First-principles data

Crystal  Space group  Case  Method  Remark  Average volume per atom [A^3/atom]  lab value
PbC2O4  C2/c  -  rev-vdW-DF2  -  13  -
Cs2GeCl2At2  I4/mmm  -  SCAN  -  40  -
TaCu5  P-62m  -  DFT-PBEsol  -  12  -
AuNi2Pd9  P4/mmm  -  DFT-r2SCAN  doubtful  15  -
Cd7ZnSeTe7  R3m  -1% biaxial strain in the (0001) plane  MACE-MPA-0 (machine-learned potential)  -  35  -
GaCl3  P21/c  at 8 GPa  rev-vdW-DF2  -  19  GaCl3 (C2/m) at ambient pressure: volume = 29.31 Å³/atom (diffraction)
PtTi4S10  C2/m  -  r2SCAN+rVV10  -  19  -
α-WB  -  10 GPa  DFT-PBEsol  -  10  WB (I41/amd) at ambient pressure: volume = 10.27 Å³/atom (diffraction)
CuCo3Zr8  C222  (010) biaxial strain, ε = -1%  DFT-r2SCAN  -  18  -
Mn3Pt  P-4m2  -1.6% uniaxial strain along [100]  DFT-PBEsol  -  13  unstrained Mn3Pt (Pm-3m): volume = 14.08 Å³/atom (diffraction)
MnFe6Al5  Cmmm  -2% biaxial strain in the (001) plane  DFT-PBEsol  -  11  -
BiLa6SbO6  Cm  -  DFT-PBEsol  -  22  -
Ga2In4P5As  P3m1  uniaxial strain ε = +4.5% along [1-100]  DFT-r2SCAN  -  25  -
Sn4Ag3  P-3m1  -  PET-OMat-S (machine-learned potential)  -  25  -
Cu2MgSiSe4  I-42m  -  r2SCAN0  -  22  Cu2MgSiSe4 (Pmn21): volume = 21.98 Å³/atom (293 K, diffraction)
HfAsO4F  C2/m  -  DFT-PBEsol  -  13  -
PbNiLuLi  F-43m  (001) biaxial strain, ε = +1.5%  MS2  -  17  -
Ag2Al5  C2/m  -  PET-OMat-S (machine-learned potential)  -  17  -
HfK2HF5  Amm2  8 GPa  DFT-r2SCAN  -  12  -
CuIr5  P4/mmm  -  DFT (LDA)  -  13  -
CsHF2  P6_3/mmc  -  SevenNet-0 (machine-learned potential)  -  24  -
Ta3VC2P2  P-3m1  -  HSEsol  -  13  -
Co2Ir2Ru  P-3m1  FM configuration  DFT-PBEsol  -  13  -
OsSn2  I4/mcm  -3% uniaxial strain along [100]  DFT-PBEsol  -  19  -